Simulation summary

orthorhombic V3GeN(110) surface [Cmcm], 11.5 Å film; WC; vacuum work function: 3.42 eV
cuprite (copper(I) oxide), (111) facet, 4.8 Å film; LDA; E_vac − E_VBM: 5.51 eV [lab value: ionisation energy 5.78 eV ((111) face, 90 K, 6 eV laser photoemission)]
hexagonal ordered W0.5Mo0.5N(11-20) surface [P-6m2], 8.5 Å film; PET-OMAD-S (machine-learned potential); surface energy per unit area: 2.04 J/m²
monoclinic Bi3SbSe2Te4 [Cm], Sn dopant on a Bi site (site 3 of 3), 1 in 9; PBE+D3(BJ) (remark: doubtful: the moment doesn't fit the electron count, so bands are partly filled on this k-mesh); computed widest band gap in the vicinity of the Fermi level: 0.276 eV; computed energy gap between occupied and unoccupied states: 0.000 eV
monoclinic NiRuSi2 [P21], Au dopant on a Ni site, under -2% of biaxial strain in the (001) plane, 1 in 8; GGA-PBEsol; a: 4.467 angstrom; cell parameter along the b axis: 4.510 angstrom; length of lattice vector c: 4.719 angstrom; mean dopant–neighbour distance over the 13 closest atoms: 2.676 angstrom; volumetric strain based on volume per atom: 1.420 %
tetragonal PbTiO3 [P4mm], neutral Pb-on-Ti antisite, 30-atom cell; GGA-PBEsol; computed widest band gap in the vicinity of the Fermi level: 1.803 eV; computed energy gap between occupied and unoccupied states: 1.803 eV
orthorhombic In2AuAg5 [C222]; GGA-PBE; density of states within about 0.4 eV of the Fermi energy: 0.282 states/eV per atom
cubic MnK6Cl8 [Fm-3m]; r²SCAN; net magnetic moment μ: 0.33 μ_B/atom
Sc3Sb3Se2STe6, freestanding sheet; HSE (remark: doubtful: it includes the strain energy of another functional's geometry); alloy formation energy referenced to the corresponding ScSbSeTe2 and ScSbSTe2 sheets: 0.644 meV/atom
cubic iridium(IV) sulfide [Pa-3], Fe dopant on an Ir site, 1 in 8; MACE-MPA-0 (machine-learned potential); substitution energy: -0.42 eV
tetragonal CuZrSiAs(100) surface [P4/nmm], 3.7 Å film; LDA; vacuum work function: 4.79 eV
orthorhombic Al2InPAs2 [Imm2]; PBE+D3 (remark: doubtful: it includes the strain energy of another functional's geometry); formation energy per atom: -0.41 eV per atom
GaAlB4N6 [Cm]; HSE; computed widest band gap in the vicinity of the Fermi level: 5.677 eV; computed energy gap between occupied and unoccupied states: 5.677 eV
KTlBr2 [P-3m1]; HSE06@PBE; computed band gap: 3.97 eV
orthorhombic NiCoWMn [Fmmm]; GGA-PBEsol (remark: doubtful: it includes the strain energy of another functional's geometry); mixing energy relative to Mn2CoNi and W2CoNi in the Pmmm structure: -37.72 meV/atom
chalcopyrite ZGP(110) surface, 5.8 Å film; GGA-PBEsol; nearest-neighbor distance averaged over all atoms: 2.300 angstrom; film thickness t from the outermost nuclear positions: 4.444 angstrom; minimum interatomic distance: 2.232 angstrom